First-principles data

PET-OMAD-S (machine-learned potential) gives rock-salt aluminium nitride a mean atomic volume of 8.3 A^3/atom. Experiment gives AlN (P63mc) a volume of 10.43 Å³/atom (diffraction).
LDA gives Rb2CsCl3 [P-3m1, trigonal] a mean atomic volume of 34.2 A^3/atom.
MACE-MPA-0 (machine-learned potential) predicts that Sr2PbO4 (strontium orthoplumbate) [P2_1/m, monoclinic] has a mean atomic volume of 19.5 A^3/atom. When Sr2PbO4 (Pbam) is measured, the volume is 15.47 Å³/atom (diffraction).
r2SCAN+D3(BJ) predicts that SnZrS2Te2 [P3m1, trigonal] (uniaxial [11-20] strain of +1.5%) has a mean atomic volume of 27.4 A^3/atom.
SOGGA11 predicts that GaZnMg2Sr [I4mm, tetragonal] has a mean atomic volume of 26.5 A^3/atom.
r2SCAN+D3(BJ)-ATM+SOC gives TaGa2AsO8 [Cmmm, orthorhombic] (under biaxial strain of -2.4% in the (010) plane) a mean atomic volume of 9.8 A^3/atom.
HSE06+D3(BJ) gives TiHfSe2Te2 [P2/m, monoclinic] (uniaxial [010] strain of -2%) a mean atomic volume of 24.2 A^3/atom.
r²SCAN predicts that Al3NPAs [Imm2, orthorhombic] (uniaxial [010] strain of +1%) has a mean atomic volume of 17.1 A^3/atom.